Simulation summary

rock-salt BaSe (Fm-3m) by SCAN → calculated energy band gap 2.24 eV; vs measured: band gap 3.58 eV
tetragonal CdHg4Te5 (I-4m2) by r2SCAN → mass per unit volume 7.267 g/cm^3, mean NN distance 2.844 Å, lattice parameter a 4.661 Å, lattice constant c 32.67 Å, mean bond length between the Hg site and its 4 nearest neighbours 2.847 Å
trigonal TaNbSi2C4 (P3m1), biaxially strained by -3% in the (10-10) plane by r2SCAN → lowest optical phonon frequency at Γ (imaginary shown as negative) 64.84 cm⁻¹
tetragonal TiV3C2N2 (I4/mmm), same cell size and shape as TiNb3C2N2 by HSE06 → calculated energy band gap 0.00 eV
RhAl3 (P63/mmc) by PET-OMat-S (machine-learned potential) → formation energy -0.64 eV/atom
tetragonal TiIr2Ga (P4/mmm) by PBEsol → elastic modulus C13 201.2 GPa, elastic modulus C33 325.8 GPa, elastic modulus C44 105.5 GPa, intraband plasma frequency ωp (isotropic average) 6.172 eV, Drude plasma frequency for light polarized in the basal plane 5.746 eV, intraband plasma frequency ωp (E ∥ c) 6.946 eV
Mg4Co3PtSb4 (P-43m) by PET-OMat-S (machine-learned potential) → isotropic aggregate VS 2.382 km/s, Debye temperature (elastic) 295.4 K
rhombohedral BaCrF6 (R-3m), biaxially strained by +1% in the (0001) plane by PBEsol (remark: without LO-TO splitting) → highest phonon wavenumber at q = 0 (without LO–TO splitting) 598 cm⁻¹
Zr2PdAl3 (R-3m), +3% uniaxial strain along [1-100] by HSE06 → electronic DOS in a window of about ±0.2 eV centered on the Fermi energy 0.579 states/eV per atom, strain energy per atom 9.993 meV per atom, uniaxial stress (tension positive) 6.126 GPa
rhombohedral Li2HfWO6 (R-3) by HSE06 → atomic volume 10.7 Å^3/atom
monoclinic InAl4Sb4P (Cm) by HSE06 → electron band mass 0.29 m₀
cubic CaGeF6 (Fm-3m) by SevenNet-l3i5+D3(BJ) (machine-learned potential) → bulk modulus 63 GPa
trigonal Ni9GaGe2 (P-3m1) by mBEEF (remark: doubtful: it includes the strain energy of another functional's geometry) → formation energy -0.33 eV/atom
hexagonal Ni2GaSb (P-6m2) by r2SCAN → formation energy -0.25 eV/atom
ScPtNiCu (Pmmm) by PBEsol (remark: without LO-TO splitting) → highest phonon wavenumber at q = 0 (without LO–TO splitting) 273 cm⁻¹
trigonal TiVBr6 (P-31m), same cell size and shape as HfVBr6 by optPBE-vdW → calculated energy band gap 0.30 eV